DFT results

formula  space group  case  lab value  theory  remark  result
AlGaNAs  Pmm2, no. 25  Pmm2 configuration, 22% heteroatomic pairs  -  PET-OMAD-S (machine-learned potential)  -  volume 16.1 Å³ per atom
Li2CdSiS4  I-42m, no. 121  -  Li2CdSiS4 (orthorhombic, Pmn21): band gap 3.76 eV  hybrid DFT (HSE06)  -  calculated band gap 3.72 eV
AgScS2  P3m1  -  -  DFT (PBEsol)  without LO-TO splitting  top optical phonon 355 cm⁻¹
α-TiPd  -  -3.6% strain applied along the [100] axis  -  DFT (r2SCAN)  -  density of states within about 0.2 eV of the Fermi level 1.035 states/eV per atom; mean Fermi velocity 3.110 10⁵ m/s; energy relative to the unstrained cell 10.61 meV/atom; uniaxial stress, positive in tension -6.545 GPa
K3AuGe4  Pmmn, no. 59  -  -  DFT-LDA  doubtful  hole mass (harmonic mean over directions) 0.945 m_e
P  P2/m, no. 10  -  P (black, Cmce): bulk modulus 30.4 GPa (298 K, isothermal)  HSE06+D3(BJ)  -  bulk modulus 40 GPa
In3GaS4Te2  Cm, no. 8  at p = 4.5 GPa  -  PET-OMat-S (machine-learned potential)  -  volume 26.1 Å³ per atom
Li9NTe3  Pm-3m, no. 221  -  -  PET-MAD-S 1.6 (machine-learned potential)  -  volume 17.3 Å³ per atom
MgCa2ZnO4  Pmm2  -  -  r²SCAN+D3(BJ)  -  calculated band gap 2.07 eV
NiNbGe2  P4/nmm  spins ferromagnetic  -  AM05  -  density of states within about 0.4 eV of the Fermi level 0.607 states/eV per atom; spin polarisation near the Fermi level -5.17 %; largest spin moment on one atom 0.196 μB
Ag2Sb2MnSe6  C2/m, no. 12  cell parameters taken from Ag2Sb2MnS6  -  DFT-LDA  -  net moment 0.33 μB per atom
RbAsH6  Pmmm  at 2.5 GPa  -  optB88-vdW  -  volume 12.6 Å³ per atom
Mn2Cu3Al  P4mm, no. 99  -  -  mBEEF  doubtful: it includes the strain energy of another functional's geometry  energy of formation -0.07 eV per atom
LaTaN2O  Fmmm, no. 69  -  -  mBEEF  -  hole mass (harmonic mean over directions) 0.304 m_e
BaSi2  P4332, no. 212  ε_biax = +1.5% in the (001) plane, all other strains zero  BaSi2 (orthorhombic, Pnma): highest zone-centre phonon 486 cm⁻¹ (film, Raman microscopy)  DFT (PBEsol)  without LO-TO splitting  top optical phonon 350 cm⁻¹
CuZnSi2O6  P3m1, no. 156  -  -  DFT (PBEsol)  -  reflectance at 589 nm 13.31 %; refractive index at 589 nm 1.904; extinction coefficient at 589 nm 0.594; refractive index at 193 nm 1.892; extinction coefficient at 193 nm 0.463
TiOsFeAl  F-43m, no. 216  ε_biax = +3.6% in the (001) plane, all other strains zero  -  hybrid DFT (HSE06)  -  net moment 0.75 μB per atom
BaCuAs  I41md  -  -  DFT (PBEsol)  -  volume 23.9 Å³ per atom
C6H6F8O6  C2/c, no. 15  at p = 2 GPa  -  rVV10  -  longest distance from C to its first shell of neighbours 1.381 Å; change in volume -9.710 %
pyrite-type GeN2  Pa-3, no. 205  -2% strain applied along the [111] axis  -  PET-MAD-S 1.6 (machine-learned potential)  -  energy relative to the unstrained cell 5.722 meV/atom; uniaxial stress, positive in tension -10.67 GPa
AlSiO3  P-31m  -  -  SevenNet-l3i5+D3(BJ) (machine-learned potential)  without LO-TO splitting  top optical phonon 780 cm⁻¹
CeOBiS2  P4/nmm, no. 129  -  -  MVS  -  net moment 0.15 μB per atom
InNbO4  P2/c, no. 13  -1.6% strain applied along the [100] axis  -  DFT (r2SCAN)  -  calculated band gap 3.79 eV
VTi2Si3C6  P3m1  at 2 GPa  -  TASK  -  calculated band gap 0.00 eV
La2CoRu2Ni  C2/m, no. 12  -  -  DFT (PBEsol)  -  net moment 0.17 μB per atom
2H-AgAlO2  -  -  -  rMGGAC  doubtful  hole mass (harmonic mean over directions) 3.548 m_e
Cs2Pt4SeS5  Cm, no. 8  -  -  DFT (PBEsol)  -  energy of formation -0.72 eV per atom
BaLuP2O8  P-3m1, no. 164  at p = 8 GPa  -  PET-OMat-S (machine-learned potential)  -  volume 14.6 Å³ per atom
BaSrRhH5  Imm2, no. 44  uniaxial [100] strain of +2.4%, laterally clamped  -  DFT (PBEsol)  -  mean electron mass 0.69 electron masses
Pd2GeSi  P21, no. 4  cell parameters taken from Ni2GeSi  -  DFT (r2SCAN)  -  mean distance to the nearest neighbour 2.408 Å; mean distance from the Pd site to its 13 nearest neighbours 2.623 Å
SrIrNi  Imma, no. 74  uniaxial [100] strain of +1.6%, laterally clamped  -  r²SCAN-L  -  density of states within about 0.2 eV of the Fermi level 0.771 states/eV per atom
La2TiN2S2  I4/mmm, no. 139  -  -  hybrid DFT (HSE06)  -  calculated band gap 1.29 eV